Formula; Symmetry; System; experimental value; Theory; Remark; Result
GaVS2Se2; Pm; +3.6% shear strain between [001] and [010]; -; LDA; -; computed bandgap energy 0.0 eV
NiFe6Mn; P4/mmm; -; -; PBE; -; V/N 12 A^3/atom
A15 IrMo3; -; +2.4% biaxial strain in the (001) plane; -; PBE; -; density of states within about 0.2 eV of the Fermi energy 1.232 states/eV per atom
AlGa2Sc3N6; Cm; at 4 GPa; -; r2SCAN+D3(BJ); -; hole conductivity effective mass (directional harmonic mean) 0.616 mₑ
byströmite (magnesium antimonate); -; +1.5% biaxial strain in the (001) plane; -; PET-OMat-S+D3(BJ) (machine-learned potential); -; "E_strained − E_unstrained 4.852 meV/atom; average of the two in-plane principal stresses (tension taken as positive) 4.437 GPa"
ZnCdMg2Se4; R-3m; -; -; PBEsol; -; electron effective mass 0.22 mₑ
Ni2Rb3KO4; Amm2; +2.4% biaxial strain in the (001) plane, other dimensions held; -; HSE06; doubtful: it includes the strain energy of another functional's geometry; E_strained − E_unstrained 7.337 meV/atom
Ba2Cs; P63/mmc; -; -; r2SCAN; -; density of states within about 0.4 eV of the Fermi energy 1.420 states/eV per atom
SiGe; P21/m; -2.4% biaxial strain in the (001) plane; -; CHGNet 0.3.0 (machine-learned potential); -; V/N 22 A^3/atom
Bi2Pd; I4/mmm; -3.6% uniaxial strain along [110], other dimensions held; -; PBE+D3(BJ); -; wavenumber of the lowest-lying optical phonon at the Brillouin zone centre (negative if imaginary) 41.17 1/cm
Pd6Ge2Si; P-6; -; -; PBEsol; -; formation enthalpy -0.6 eV per atom
germanium diselenide; I-42d; +3% uniaxial strain along [001]; unstrained GeSe2 (P21/c): band gap 2.74 eV (at an unstated temperature); HSE06; -; computed bandgap energy 2.5 eV